Calculated properties

Formula  Space group  Case  Method  Remark  Highest-frequency Γ mode without LO–TO splitting [cm-1]  experiment
In4SbPBi2  I-4, #82  -  BLYP  without LO-TO splitting  246  -
LiBaGaSb2  I-4m2, #119  -  MACE-MPA-0 (machine-learned potential)  without LO-TO splitting  300  -
TaMo2N  C2/m, #12  -  PBEsol  without LO-TO splitting  670  -
IrPt4  I4/m, #87  +1% [110] uniaxial strain  r²SCAN  without LO-TO splitting  175  -
kagome FeGe  -  -3.6% strain along the [1-100] axis, no transverse cell relaxation  HSE06  without LO-TO splitting  345  unstrained FeGe (cubic B20, P213): highest zone-centre phonon = 290 cm⁻¹ (single crystal, far-infrared reflectivity)
BaCu3O4  Cmmm, #65  -  PBEsol  without LO-TO splitting  553  -
LaLuScCd3  I4/mmm, #139  -  r²SCAN  without LO-TO splitting  174  -
MgTiO3 perovskite  Pnma, #62  -  rigid-ion Morse (force field)  without LO-TO splitting  830  MgTiO3 (R-3): highest zone-centre phonon = 714 cm⁻¹ (powder, 293 K, Raman spectroscopy)